When MgHgS2 (Cm) (-2% biaxial strain in the (001) plane) is calculated with r²SCANh, the theoretical E_g is 2.06 eV.

We ran r²SCAN on Ru4Co2PdNi (Amm2) (remark: doubtful) and found that its formation energy is 0.20 eV/atom.

When BaCuO2 (Cmmm) (under uniaxial strain of +1.6% in the [010] direction) is calculated with BEEF-vdW, the strain energy is 2.353 meV per atom and the uniaxial stress (+ tensile, − compressive) is 3.029 GPa.

When W3Ge (Pm-3n) is calculated with r²SCAN, the average volume per atom is 15.3 Å^3/atom.

When RuSe4 (C2/m) is calculated with r²SCAN, the density of states within about 0.2 eV of the Fermi energy is 0.272 states/eV per atom.

When HfSiO4 (Cmmm) ((010) plane strained biaxially by -2.4%) is calculated with PBEsol, the average volume per atom is 9.7 Å^3/atom. In the lab, unstrained HfSiO4 (I41/amd) shows a volume of 10.73 Å³/atom (diffraction).

When Re5Ni (P4/mmm) is calculated with TM (remark: doubtful: it includes the strain energy of another functional's geometry), the formation energy is 0.11 eV/atom.

When TaTi3Si4C8 (R3m) is calculated with r²SCAN, the average volume per atom is 11.9 Å^3/atom.

We ran PET-OMAD-S (machine-learned potential) on InAl5P2As4 (P3m1) (at 1 GPa) and found that its average volume per atom is 22.5 Å^3/atom.

We ran MGGAC on Hf3FeRh2 (P4/mmm) and found that its theoretical E_g is 0.00 eV.

When ordered PdSi2.5Ge0.5P2 (P1) is calculated with SCAN, the theoretical direct band gap is 1.007 eV.

When Ti2Mo5 (C2/m) is calculated with r²SCAN+SOC, the density of states within about 0.2 eV of the Fermi energy is 0.730 states/eV per atom.